According to LDA, NiFe2 [No. 225] has a magnetic moment per atom of 2.0 Bohr magnetons per atom.
According to LDA, MnCoP [Pnma] (-2.25% biaxial strain in the (001) plane) has a magnetic moment per atom of 1.0 Bohr magnetons per atom. Experimentally, unstrained MnCoP (Pnma) has a net moment of 1.01 μB/atom (from the magnetisation).
According to revPBE, a sheet of NiSnO2Cl2 (-0.75% uniaxial strain along a shortest lattice vector) has a magnetic moment per atom of 0.3 Bohr magnetons per atom.
At the optB86b-vdW level, MgFeO2 [No. 166] (+3% uniaxial strain along [1-100]) shows a magnetic moment per atom of 1.0 Bohr magnetons per atom.
At the PBE level, Lu2CoIn3 [P63/mmc] (spins alternating (0001) planes) shows a magnetic moment per atom of 0.0 Bohr magnetons per atom.
According to r²SCAN, CrWN2 [R-3m] (remark: not the ground state) has a magnetic moment per atom of 0.7 Bohr magnetons per atom.
According to r²SCAN, Li3Co4SbO8 [C2/m] has a magnetic moment per atom of 0.0 Bohr magnetons per atom.
At the PBE level, bcc Fe (+2.4% uniaxial strain along [001], other dimensions held) shows a magnetic moment per atom of 2.1 Bohr magnetons per atom. Experimentally, unstrained Fe (Im-3m) has a saturation moment per atom of 2.219 μB (0 K).
According to PBEsol, LiFeF3 [P213] has a magnetic moment per atom of 0.8 Bohr magnetons per atom.
At the r²SCAN level, L10 MnNi [P4/mmm] (remark: doubtful: it relaxed to a cell whose proportions differ from the given one's by over 8%) shows a magnetic moment per atom of 0.0 Bohr magnetons per atom.
At the revPBE level, FePt2Ni [No. 123] shows a magnetic moment per atom of 1.2 Bohr magnetons per atom.
According to PBEsol, Ca4Al2Mn2O11 [No. 123] (remark: not the ground state) has a magnetic moment per atom of 0.3 Bohr magnetons per atom.